sodium bismuth tin oxide NaBiSn2O6 (space group Cmm2, No. 35) / PBE0 / calculated electronic band gap: 3.72 eV
ditantalum silicide (Ta2Si) (space group I4/mcm, No. 140), +0.8% uniaxial deformation along [100] / HISS / mean atomic volume: 15.9 A^3/atom
titanium cobalt platinum silicide Ti3CoPt2Si3 (space group P3m1, No. 156) / MACE-MPA-0 (machine-learned potential) / mean atomic volume: 16.5 A^3/atom
Ce-Y-In compound CeY2In3 (space group P4/mmm, No. 123) / GGA-PBEsol / magnetic moment: 0.14 μ_B/atom
Bi3GaS3Te3 (space group Pm, No. 6), +2.4% (001) biaxial strain, out-of-plane dimension fixed / GW (G0W0 from r2SCAN) / strong-absorption onset (α = 10 μm⁻¹): 2.216 eV / R(589 nm): 40.56 % / index of refraction at 589 nm: 4.483 / extinction coefficient κ (λ = 589 nm): 0.321 / index of refraction at 193 nm: 0.897 / extinction coefficient κ (λ = 193 nm): 1.789
barium lead hafnium oxide BaPbHf2O6 (space group Pmm2, No. 25), +6.75% shear, axes [001] and [010] / GGA-PBEsol / calculated electronic band gap: 3.50 eV
Hf-Ti-Ag compound HfTiAg10 (space group I4/mmm, No. 139) / HSE / calculated electronic band gap: 0.00 eV
Pt-Ni-Cu compound Pt3Ni4Cu (space group I4/mmm, No. 139), at a pressure of 15 GPa / PBEsol+DMFT / maximum PM-phase persistent d-shell moment: 0.266 μB / largest instantaneous d-shell magnetic moment: 1.040 μB / mass enhancement m*/m: 1.615
LaIr2GeSi (space group I4mm) / PET-OMat-S (machine-learned potential) / mean atomic volume: 18.4 A^3/atom
niobium chromium aluminum carbide NbCr3Al2C2 (space group P3m1, No. 156), (0001) plane strained biaxially by -3% / r²SCAN / lattice parameter along the a axis: 2.817 Å / lattice parameter c: 13.23 Å / calculated density: 5.969 g/cm^3 / mean nearest-neighbour (NN) spacing: 2.141 Å / minimum distance from C to its nearest neighbors: 1.920 Å / maximum first-shell C–neighbour separation r_max: 2.171 Å
RhRu7 (space group Fm-3m) / PBEsol+SOC / DOS within ~0.2 eV of EF: 0.999 states/eV per atom
Sc-Co-Ga compound Sc4CoGa3 (space group Pmm2, No. 25) / PBEsol+DMFT / maximum PM-phase persistent d-shell moment: 0.209 μB / largest instantaneous d-shell magnetic moment: 1.462 μB / mass enhancement m*/m: 1.103
SrMgF4 (space group Cmcm) / HSE06+BSE / binding energy of the lowest zero-momentum exciton: 1.878 eV / lowest bright exciton energy: 6.755 eV / refractive index at λ = 589 nm from the Bethe–Salpeter equation: 1.446
silica (SiO2) (space group P1, No. 1), +1% uniaxial deformation along [100] / Tersoff (force field) / mean atomic volume: 18.7 A^3/atom [observed: unstrained SiO2 (P1): volume = 14.74 Å³/atom (diffraction)]
Ti2Pd2Co2ZnAl (space group P-4m2, No. 115) / r2SCAN+rVV10 / E_f: -0.49 eV per atom
lanthanum platinum tin silicide LaPtSnSi (space group Cmcm, No. 63) / optB86b-vdW / E_f: -0.99 eV per atom
InAsS2 (space group C2/m, No. 12) / GGA-PBEsol / calculated Eg^dir: 0.929 eV
C7H5NO5 (space group P-1), +1.6% biaxial strain in the (100) plane / rVV10 / mean atomic volume: 9.7 A^3/atom [observed: unstrained C7H5NO5 (P-1): volume = 9.91 Å³/atom (120 K, diffraction)]
niobium tungsten oxide Nb7W6O30 (space group P3, No. 143) / r²SCAN / lowest zone-center optical phonon frequency (negative if imaginary): -67.70 cm^-1
SrPtIn6 (space group P4/mmm) / r²SCAN / mean atomic volume: 25.9 A^3/atom
WNi8 (space group I4/mmm) / MEAM (force field) / polycrystalline shear modulus in the Voigt-Reuss-Hill approximation: 98.56 GPa / VRH Young's modulus: 259.1 GPa / C11: 391.0 GPa / C12: 116.6 GPa / C13: 196.2 GPa / C33: 296.0 GPa
ruthenium cobalt silicide Ru2CoSi (space group F-43m, No. 216) / MACE-MPA-0 (machine-learned potential) (remark: doubtful: the cell is unstable against strain in DFT) / C11: 197.7 GPa / C12: 288.1 GPa / C44: 9.23 GPa
V-Pd compound V3Pd7 (space group C2/m, No. 12), magnetic moments reversed on every other (010) plane / TASK / magnetic moment: 0.00 μ_B/atom
silver indium sulfide (AgInS2) (space group Amm2, No. 38) / GGA-PBEsol / mean atomic volume: 24.1 A^3/atom [observed: AgInS2 (R-3m): volume = 19.76 Å³/atom (diffraction)]
HgZn5S5Se (space group P3m1) / Stillinger-Weber (force field) / C44: 24.56 GPa / VRH Poisson's ratio: 0.350 / longitudinal sound speed in the polycrystalline material: 4.878 km/s / S-wave velocity of the polycrystalline material: 2.343 km/s / Debye temperature ΘD from the average sound velocity: 283.4 K
TaFeNi2 (space group P4/mmm) / OFR2 / mean atomic volume: 11.9 A^3/atom
Ca3ScNP2 (space group Immm, No. 71) / GGA-PBEsol / mean atomic volume: 20.2 A^3/atom
Ca2PdAu3In2 (space group P3m1), at 2 GPa / SevenNet-l3i5 (machine-learned potential) / mean atomic volume: 22.0 A^3/atom
Pb4STe3 (space group R-3m, No. 166), (0001) plane strained biaxially by +3% / r²SCAN / calculated electronic band gap: 0.55 eV
strontium magnesium platinum silicide SrMgPt2Si2 (space group P-3m1, No. 164) / TPSS / DOS within ~0.2 eV of EF: 0.365 states/eV per atom
Nb-Pt-Ag-Pd compound NbPtAg3Pd (space group Pm, No. 6), Amm2 site ordering / r2SCAN-L / calculated electronic band gap: 0.00 eV
Au2CuPO4 (space group P1, No. 1), at the lattice parameters of Au2CuAsO4 / r²SCAN / calculated electronic band gap: 0.62 eV